Simulation summary

DFT (PBEsol) predicts that monoclinic AgYSe$_2$ [No. 5] (lattice parameters set to YAgS$_2$ values) has a computed lowest direct bandgap of 1.613 eV. B3PW91 predicts that orthorhombic SrS$_2$ (strontium disulfide) [No. 71] has a computed lowest direct bandgap of 3.130 eV. hybrid DFT (HSE06) predicts that tetragonal BeLi$_2$GeSe$_4$ [No. 82] has a computed lowest direct bandgap of 3.236 eV. hybrid DFT (HSE06) predicts that HfHgSe2 [P3m1] (on the lattice of HfHgS2) has a computed lowest direct bandgap of 0.643 eV. rSCAN predicts that RbCdIrBr4Cl2 [C2] (+3.6% biaxial strain in the (100) plane) has a computed lowest direct bandgap of 2.234 eV. As measured, unstrained CdS (P63mc) has a band gap of 2.4 eV (bulk). hybrid DFT (HSE06) predicts that wurtzite CdS [P63mc] (-1% uniaxial strain along [0001]) has a computed lowest direct bandgap of 2.242 eV. DD-r2SCANH predicts that BaScGeF [P4/nmm] (-1% biaxial strain in the (110) plane) has a computed lowest direct bandgap of 1.692 eV. MN12-SX gives 1T-HfS2 [P-3m1] (at 2 GPa) a computed lowest direct bandgap of 2.800 eV. Experiment gives unstrained RuGe (B20 cubic, P213) a band gap of 0.15 eV (ceramic, electrical resistivity). hybrid DFT (HSE06) gives B20 RuGe (ε_[110] = -0.5%, uniaxial) a computed lowest direct bandgap of 0.722 eV. r2SCAN+D3(BJ) gives tetragonal ZnAgCuGeS$_4$ [No. 82] (strained +1.12% in shear between [110] and [001]) a computed lowest direct bandgap of 0.786 eV. Experimentally, Mg2GeO4 (spinel, Fd-3m) has an optical gap of 5.1 eV (film, spectroscopic ellipsometry). HSE06@PBE predicts that Mg2GeO4 [Fd-3m] has a computed lowest direct bandgap of 5.136 eV. hybrid DFT (HSE06) gives MgZnS2 [P3m1] (+2% uniaxial strain along [1-100]) a computed lowest direct bandgap of 3.570 eV. HSE12 gives monoclinic NaKTeBr$_4$Cl$_2$ [No. 5] a computed lowest direct bandgap of 3.717 eV. Measurements on MgSe (zinc blende, F-43m) find a band gap of 4.05 eV (300 K). r2SCAN0 predicts that NiAs-type MgSe [P63/mmc] has a computed lowest direct bandgap of 4.596 eV. SCAN0 gives rhombohedral ordered Sn$_{0.5}$Ge$_{1.5}$O$_3$ [No. 146] (1 GPa) a computed lowest direct bandgap of 5.295 eV. hybrid DFT (HSE06) gives Ba2ZrPbO6 [Fm-3m] (+1% uniaxial strain along [111]) a computed lowest direct bandgap of 3.838 eV.